Calculated properties

Compound & Symmetry & System & Method & Remark & Result & observed \\
\hline
rhombohedral ordered In0.4Ga0.6P0.2As0.8 & #160 & (11-20)-oriented surface, thickness t = 8.2 Å & r2SCAN+D3(BJ) & - & computed E_gap 1.41 eV & - \\
chalcopyrite cadmium germanium diarsenide & - & - & DFT-PBE & - & enthalpy of formation -0.10 eV atom⁻¹ & formation enthalpy = -64.8 kJ/mol \\
R-diniobium pentoxide & - & (100)-oriented surface, thickness t = 19.4 Å & LAK & - & IP 6.17 eV & Nb2O5 (phase not stated): ionisation energy = 7.79 eV \\
cubic Zr4CN3 & #221 & neutral interstitial C, 32-atom simulation cell & DFT-r2SCAN & - & DOS within ~0.4 eV of E_F 0.250 states/eV per atom & - \\
tetragonal ordered In0.25Sc0.5Al0.25N & #115 & neutral vacant Al site, 32-atom simulation cell & WC & doubtful: the moment doesn't fit the electron count, so bands are partly filled on this k-mesh & total spin magnetic moment of the cell 0.872 μB; largest local spin magnetic moment μ_spin 0.176 μB & - \\
orthorhombic InGa2As3 & #44 & (010)-oriented surface, thickness t = 18.7 Å & SCAN & - & electron affinity 4.28 eV & - \\
Pb2MoO5 & C2/m & - & SevenNet-0 (machine-learned potential) & - & average volume per atom 18.6 Å³ per atom & volume = 17.19 Å³/atom (293 K, diffraction) \\
trigonal PtSSe & #156 & neutral F at an interstitial site, 24-atom simulation cell & DFT-HSE06 & doubtful & total spin magnetic moment of the cell 0.499 μB; largest local spin magnetic moment μ_spin 0.043 μB & - \\
monoclinic ordered NiGe0.5Si0.5 & #11 & - & SevenNet-l3i5 (machine-learned potential) & - & Hill-averaged shear modulus G_H 45.66 GPa; aggregate Young's modulus Y (VRH) 125.2 GPa & - \\
1T-SnSSe & - & - & revPBE+D3(BJ) & - & computed lowest direct band-gap energy E_dir 1.317 eV & - \\
LiFe6Ge4 & R-3m & (10-11) surface, 8.4 Å film & PET-OMat-S (machine-learned potential) & not the ground state & surface energy per unit area 1.46 J m⁻² & - \\
diamond cubic elemental tin & - & - & rVV10 & - & computed E_gap 0.00 eV & band gap = 0.0 eV (α, 300 K) \\
orthorhombic IrNiSi2 & #31 & (010)-oriented surface, thickness t = 10.5 Å & optB88-vdW & - & computed E_gap 0.00 eV & - \\
monoclinic ordered BiSbSe1.5Te1.5 & #8 & - & DFT-PBE & - & softest optical mode frequency at q = 0 (negative if unstable) 29.78 cm^-1 & - \\
rhombohedral tetraaluminium tricarbide & - & (11-20)-oriented surface, thickness t = 8.3 Å & DFT-HSE06 & - & computed lowest direct band-gap energy E_dir 1.916 eV & - \\
orthorhombic In3P2As & #44 & (100)-oriented surface, thickness t = 8.3 Å & DFT (LDA) & - & nearest-neighbor distance averaged over all atoms 2.521 Å; extent of the slab's atomic coordinates along the surface normal 6.940 Å; minimum interatomic distance 2.497 Å & - \\